First-principles data

Q: What does DFT (LDA) give for GaAlAs2 [Pmm2] (remark: doubtful: it includes the strain energy of another functional's geometry)?
A: The formation energy is -0.4 eV per atom.

Task: estimate the DFT-r2SCAN result for PbHg2MgTeS3 [P1].
Answer: computed band gap 1.8 eV

Task: estimate the PET-OMat-S (machine-learned potential) result for orthorhombic PbSi4C [Imm2, #44] (-2.4% [010] uniaxial strain).
Answer: energy relative to the unstrained cell 4.039 meV/atom and uniaxial stress, positive in tension -2.770 GPa

Task: estimate the r2SCAN+D3(BJ)-ATM result for Ruddlesden-Popper Sr2TiO4.
Answer: static dielectric constant 53
In experiments on Sr2TiO4 (I4/mmm), the static permittivity is 39.41 (tetragonal Ruddlesden-Popper n=1, ceramic, Hakki-Coleman dielectric resonator).

Task: estimate the DFT (LDA) result for tetragonal CuPdAs [P4/nmm, #129] (using the RhPdAs cell parameters).
Answer: computed band gap 0.0 eV

Q: What does DFT-HSE06 give for Ta3Si2 [P4/mbm]?
A: The density of states within about 0.4 eV of the Fermi level is 0.414 states/eV per atom and the highest zone-centre vibration of the computed cell is 484.2 cm⁻¹.

Task: estimate the DFT-r2SCAN result for monoclinic CaPtAs2O8 [C2/m, #12] (+2% biaxial strain parallel to (001)) (remark: doubtful: two programs disagree under PBEsol).
Answer: shortest distance from O to its first shell of neighbours 1.643 Å

Task: estimate the DFT-r2SCAN result for wurtzite MgSe (+1.5% biaxial strain parallel to (11-20)).
Answer: energy relative to the unstrained cell 2.748 meV/atom and mean in-plane stress, positive in tension 1.131 GPa

Q: What does DFT-PBEsol give for cubic CsNaTa2O6 [Fm-3m, #225]?
A: The bulk modulus is 200 GPa.

Q: What does PET-OMat-S (machine-learned potential) give for tetragonal MgCu2SiS4 [I-42m, #121]?
A: The shear modulus (Hill average) is 29.61 GPa, the Young's modulus (Hill average) is 78.58 GPa, the elastic constant C11 is 105.1 GPa, the elastic constant C12 is 66.10 GPa, the elastic constant C13 is 61.98 GPa and the elastic constant C33 is 93.85 GPa.

Task: estimate the SevenNet-0 (machine-learned potential) result for CdRhNiPb [F-43m] (remark: without LO-TO splitting).
Answer: highest zone-center phonon frequency 133 cm⁻¹

Task: estimate the mBEEF result for monoclinic SrCaSn3O8 [Cm, #8].
Answer: formation energy -2.4 eV per atom